Calculated properties

According to r2SCAN, ZrTi₂V₂N₅(110) surface in #139 (4.2 Å film) has an E_vac − EF of 2.5 eV.
According to HSE06+D3(BJ), magnesium incorporated on the bismuth sublattice in tetradymite-type Bi₂Te₂Se (1 in 14) has a theoretical largest spacing between adjacent energy levels near the Fermi level of 0.666 eV and a theoretical E_LUMO − E_HOMO of 0.000 eV. When undoped Bi2Te2Se (kawazulite, rhombohedral tetradymite-type, R-3m) is measured, the band gap is 0.3 eV (single crystal, 295 K, infrared reflectance with Kramers-Kronig analysis).
At the HSE06 level, BaAgSbSe₃ in #11 shows a formation enthalpy of -0.9 eV per atom.
According to PET-OMat-S (machine-learned potential), sulfur incorporated on the selenium sublattice in Sr₅Se₄Te in #87 (1 in 16) has a ΔE_sub of -0.1 eV.
At the r2SCAN level, CmPd₃ in #221 (remark: not the ground state) shows a magnetization M of 1.8 μB per atom.
According to PBEsol, Ca₄Sn₈Bi₅Sb₃ in #8 (remark: doubtful) has a density of electronic states g(E) within roughly 0.4 eV on either side of the Fermi level of 0.449 states/eV per atom.
According to r2SCAN, arsenic incorporated on the sulfur sublattice (next to 2 Hg, 1 Mg and 1 Zn) in Mg₂Hg₂ZnS₅ in #8 (1 in 15) has a ΔE_sub of 2.3 eV.
At the r2SCAN level, Ti₅RhSb₂(101) surface in #140 (11.5 Å film) shows a density of electronic states g(E) within roughly 0.2 eV on either side of the Fermi level of 1.109 states/eV per atom.